Simulation summary

| formula | space group | case | functional | calculated band gap [eV] | experimental value |
|---|---|---|---|---|---|
| RbBr | Pm-3m | +1% biaxial strain in the (001) plane | HSE06@PBE | 5.53 | unstrained RbBr (rocksalt, Fm-3m): band gap 7.4 eV |
| PtPdNi₂ | R3m, no. 160 | - | WC | 0.00 | - |
| marcasite-type RuAs2 | Pnnm | - | GGA-PBEsol | 0.44 | band gap 0.69 eV (powder, temperature-dependent resistivity) |
| ordered Mg₀.₇₅Zn₀.₂₅S | Pm3̄m, no. 221 | (001) in-plane biaxial strain of -2.25%, no out-of-plane cell relaxation | RPBE | 0.17 | - |
| HgCl2 | I-42d | - | HSE06@PBE | 3.41 | HgCl2 (Pnma): band gap 4.4 eV |
| Ge₂SnSe₂Te | Imm2, no. 44 | under +1.5% shear between [001] and [100] | rev-vdW-DF2 | 0.24 | - |
| Tl₃AsSe₃ | R3m, no. 160 | P = 2 GPa | HSE06@PBE | 0.78 | Tl3AsSe3 (R3m) at ambient pressure: band gap 1.3 eV |
| W₄GaS₈ | F4̄3m, no. 216 | +0.75% isotropic strain within the (001) plane | GFN1-xTB (tight binding) | 0.00 | - |